crystal; space group; case; functional; calculated Eg^dir [eV]; experimental value
TaNO; C2/m; (001) in-plane biaxial strain of +3%; DFT-PBEsol; 2.399; unstrained TaNO (C2/m): smallest direct gap 2.59 eV (powder, optical)
ordered Hf₀.₅Zr₀.₅O₂; Pmmn; -; mBJ; 5.293; -